Computed values

Compound & Space group & Case & Functional & Computed band gap [eV] & expt. \\
\hline
TaW & Cmmm & - & HSE06 & 0.00 & - \\
KLiZnTe$_2$ & I$\bar{4}$m2, tetragonal & - & N12-SX & 2.42 & - \\
BaZrO$_3$ & R$\bar{3}$c, rhombohedral & - & PBEsol & 3.27 & BaZrO3 (perovskite, Pm-3m): band gap 5.0 eV (powder, optical spectroscopy) \\
Cs2KCu3As2 & R-3m & - & HSE06 & 2.05 & - \\
Ca$_2$Mg$_2$Ag$_3$AuZn$_2$ & C2, monoclinic & - & PBEsol & 0.00 & - \\
Ti$_4$TaAg$_3$Al$_2$ & P4mm, tetragonal & - & HSE06 & 0.00 & - \\
ErMnFe$_4$ & F$\bar{4}$3m, cubic & - & HSE06 & 0.00 & - \\
double perovskite Ba$_2$ScNbO$_6$ & - & - & mBJ & 3.67 & - \\
hexagonal Ga$_2$S$_3$ & P6$_1$, hexagonal & +2% biaxial strain in (0001), no Poisson relaxation & DD-r²SCANH & 3.48 & unstrained Ga2S3 (Cc): band gap 3.2 eV \\
Pb$_4$SSe$_2$Te & P2/m, monoclinic & ε$_{biax}$ = +1.6% in the (001) plane & BEEF-vdW & 0.41 & - \\
LuCuSi & P6$_3$mc, hexagonal & ε$_{biax}$ = +3% in the (0001) plane & HSEsol & 0.00 & - \\
Mo2CSi & Imm2 & - & HSE06 & 0.00 & - \\